First-principles data

1. monoclinic Cd7SSe2Te4 (Cm, monoclinic), neutral tellurium vacancy (V(Te)) (site 1 of 4), supercell of 28 atoms: MGGAC calculated widest gap near the Fermi level 1.702 eV, calculated gap between filled and empty levels 1.702 eV
2. cubic Cs2SiF6 (Fm-3m, cubic): r2SCAN meta-GGA calculated widest gap near the Fermi level 8.133 eV, calculated gap between filled and empty levels 8.133 eV
3. trigonal MgCd4Hg3S8 (P3m1, trigonal): HSE06 hybrid DFT calculated widest gap near the Fermi level 1.324 eV, calculated gap between filled and empty levels 1.324 eV
4. Li2Ti6O13 (C2/m), In substituting for Ti (site 2 of 3), 1 in 12: DFT (PBEsol) (remark: doubtful: the cell isn't fully relaxed) calculated widest gap near the Fermi level 2.684 eV, calculated gap between filled and empty levels 0.187 eV [measured: undoped Li2Ti6O13 (C2/m): band gap = 3.52 eV (powder)]
5. monoclinic AsOF (P2_1, monoclinic), selenium incorporated on the oxygen sublattice (Se(O)), doped with 25% selenium: MS-B86bl calculated widest gap near the Fermi level 3.165 eV, calculated gap between filled and empty levels 3.165 eV
6. monoclinic KLaSiSe4 (P2_1, monoclinic), indium incorporated on the silicon sublattice (In(Si)), substitution level 1/4: HSE06 hybrid DFT calculated widest gap near the Fermi level 2.424 eV, calculated gap between filled and empty levels 0.000 eV
7. alpha-KB3H8: HSE06 hybrid DFT calculated widest gap near the Fermi level 7.426 eV, calculated gap between filled and empty levels 7.426 eV
8. orthorhombic Cs2SeS2 (Cmc2_1, orthorhombic): r2SCAN meta-GGA calculated widest gap near the Fermi level 1.441 eV, calculated gap between filled and empty levels 1.441 eV
9. trigonal LiSrCuF6 (P312, trigonal), bromine incorporated on the fluorine sublattice (Br(F)), substitution level 1/18: DD-RSH-CAM (remark: doubtful) calculated widest gap near the Fermi level 4.518 eV
10. Ag2Al2SSe3 (C2), Te substituting for S, 1 in 4: HSE06 hybrid DFT calculated widest gap near the Fermi level 2.319 eV, calculated gap between filled and empty levels 2.319 eV
11. rock-salt PbTe, rhenium incorporated on the lead sublattice (Re(Pb)), doped with 6.25% rhenium: HSE03 (remark: doubtful) calculated widest gap near the Fermi level 0.280 eV, calculated gap between filled and empty levels 0.280 eV [measured: undoped PbTe (Fm-3m): band gap = 0.3 eV (298 K)]
12. monoclinic Mg2Cd2HgTe5 (C2, monoclinic): DD-r2SCANH calculated widest gap near the Fermi level 2.278 eV, calculated gap between filled and empty levels 2.278 eV
13. tetragonal Cu2GaAlTe4 (I-42m, tetragonal): r2SCAN meta-GGA calculated widest gap near the Fermi level 0.514 eV, calculated gap between filled and empty levels 0.514 eV [measured: Cu2GaAlTe4 (alloy, I-42d): band gap = 1.65 eV (film, optical absorption)]
14. monoclinic ScGa5Al2N8 (Cm, monoclinic): r2SCAN-L calculated widest gap near the Fermi level 2.578 eV, calculated gap between filled and empty levels 2.578 eV
15. orthorhombic ZnSiO3 (Ibam, orthorhombic), vanadium incorporated on the zinc sublattice, substitution level 1/8: DD-PBE0 (remark: doubtful) calculated widest gap near the Fermi level 3.826 eV
16. MgCN2 (P63/mmc): DD-RSH-CAM calculated widest gap near the Fermi level 6.665 eV, calculated gap between filled and empty levels 6.665 eV